DFT results

Calculations on trigonal Zn5PbS3Se3 in P3m1 with HSE06 yield a calculated band gap of 1.46 eV.

With HSEsol, we obtain for rutile HfO2 in P42/mnm (+3.6% strain along [100], no Poisson relaxation) a calculated band gap of 5.38 eV. Experiment gives unstrained HfO2 (P21/c) a band gap of 5.9 eV.

With PW91, we obtain for monoclinic Ni4AgCuSn2 intermetallic in Pm (+1.5% shear deformation between [001] and [010]) a calculated band gap of 0.00 eV.

With PBEsol, we obtain for rhombohedral sodium indium fluoride NaInF4 in R-3m a calculated band gap of 4.11 eV.

With PBEsol, we obtain for Cs6CuAgO2 in P-6m2 (-1.5% biaxial strain in the (0001) plane) a calculated band gap of 1.52 eV.

With HSE06, we obtain for zinc-blende CdS a calculated band gap of 2.21 eV. As measured, CdS (F-43m) has a band gap of 2.5 eV (cubic, direct).

With WC, we obtain for a sheet of PdBr2 (on the lattice of NiBr2) a calculated band gap of 0.00 eV.

With HSE06@PBE, we obtain for rock-salt SrSe in Fm-3m a calculated band gap of 3.08 eV. Experiment gives it an optical gap of 3.73 eV (NaCl type, 300 K, absorption edge).

With PBEsol, we obtain for Hf3ZrO8 in C222 a calculated band gap of 4.21 eV.

With GW (G₀W₀@LDA), we obtain for ScCuS2 in P3m1 (-2.4% uniaxial strain along [0001], other dimensions held) a calculated band gap of 1.83 eV. When unstrained ScCuS2 (P3m1) is measured, the band gap is 1.8 eV (optical absorption).

With HSE06@PBE, we obtain for trigonal SnHfS2Se2 in P3m1 ((0001)-plane biaxial strain: +1.5%) a calculated band gap of 1.37 eV.

Calculations on Ta2VP3 in P-6 with PBEsol yield a calculated band gap of 0.00 eV.

Calculations on cubic C in Fd-3m with HSE06 yield a calculated band gap of 5.56 eV. Experimentally, it has a band gap of 5.47 eV (diamond II).

With LAK, we obtain for trigonal zirconium tungsten molybdenum nitride ZrW2MoN4 in P3m1 a calculated band gap of 0.00 eV.

With B3LYP, we obtain for the indium nitride InN a calculated band gap of 0.97 eV. In the lab, it shows a band gap of 0.7 eV (wurtzite, 298 K, approximate).

Calculations on B2 MnAu in Pm-3m (+1.5% biaxial strain in the (111) plane) with r²SCAN yield a calculated band gap of 0.00 eV. In the lab, unstrained MnAu (phase not stated) shows a band gap of 0 eV (metallic, no gap).

Calculations on orthorhombic tungsten niobium vanadium sulfide W2NbVS8 in Pmm2 with vdW-DF-cx yield a calculated band gap of 0.00 eV.

Calculations on hexagonal zinc tin nitride ZnSnN2 in P-6m2 with PBE yield a calculated band gap of 0.00 eV.

Calculations on monoclinic AlGa3As2P2 in Cm with PBEsol yield a calculated band gap of 1.17 eV.

Calculations on W3Mo5N8 in Cm (+2% biaxial strain in the (001) plane, other dimensions held) with PBEsol yield a calculated band gap of 0.00 eV.

Calculations on tetragonal zinc cadmium mercury selenide Zn2CdHgSe4 in P-42m with HSE06@PBE yield a calculated band gap of 1.13 eV.

Calculations on rhombohedral SnCd2GeO6 in R3 with PBEsol+U yield a calculated band gap of 1.02 eV.

Calculations on SrPbTi2O6 in I-42m with LAK yield a calculated band gap of 2.45 eV. As measured, Pb0.5Sr0.5TiO3 (alloy) has an optical gap of 3.55 eV (film).

Calculations on a 2D sheet of cadmium bismuth telluride CdBi2Te4 with HSE06 yield a calculated band gap of 1.25 eV.

Calculations on CdZnC4N4S4 in I-4 (+2.4% uniaxial strain along [001]) with HSE06@PBE yield a calculated band gap of 4.82 eV.

With LDA, we obtain for cubic ordered Sc0.75In0.25N in Pm-3m a calculated band gap of 0.40 eV.

Calculations on Mg2AsI in R3m with PBE+D3(BJ) yield a calculated band gap of 0.81 eV.

Calculations on hexagonal indium manganese oxide InMnO3 in P63/mmc ((0001)-plane biaxial strain: -0.8%) with LDA (remark: not the ground state) yield a calculated band gap of 0.00 eV.

Calculations on Ba7CaSn8O24 in Pm-3m with PBEsol yield a calculated band gap of 0.42 eV.

With HSE06@PBE, we obtain for K5LiF6 in P-3m1 a calculated band gap of 8.02 eV.

With PBE0@PBE, we obtain for orthorhombic InB7N8 in Cmm2 a calculated band gap of 4.71 eV.

Calculations on SrMgCl4 in P4/mmm with HSE06@PBE yield a calculated band gap of 4.41 eV.